Computed values

Q: What does DSH give for a neutral O vacancy (site 8 of 10) in TaNbV2O10 (P1) (28-atom cell)?
A: The computed widest band gap in the vicinity of the Fermi level is 4.496 eV, the computed E_gap (HOMO-LUMO) is 4.496 eV, the total magnetic moment per cell is 2 μB and the largest local spin magnetic moment μ_spin is 0.833 μB.

Q: What does N12 give for the Ti_{V} defect in F6MnRb2V (Fm-3m, no. 225) (1/4 substitution)?
A: The computed widest band gap in the vicinity of the Fermi level is 0.456 eV and the computed E_gap (HOMO-LUMO) is 0.000 eV.

Task: estimate the DFT (LDA) result for the Zn_{Ga} defect in Al3GaN4 (Cc, no. 9) (1/4 substitution) (remark: doubtful: the moment doesn't fit the electron count, so bands are partly filled on this k-mesh).
Answer: computed widest band gap in the vicinity of the Fermi level 2.928 eV and computed E_gap (HOMO-LUMO) 0.000 eV
In experiments on Al0.75Ga0.25N (alloy, wurtzite, P63mc), the band gap is 5.25 eV (film, 300 K, deep-UV photoluminescence).

Task: estimate the DFT-r2SCAN result for a neutral S-on-Te antisite in a sheet of Ga2TeS (32-atom cell).
Answer: computed widest band gap in the vicinity of the Fermi level 1.653 eV and computed E_gap (HOMO-LUMO) 1.653 eV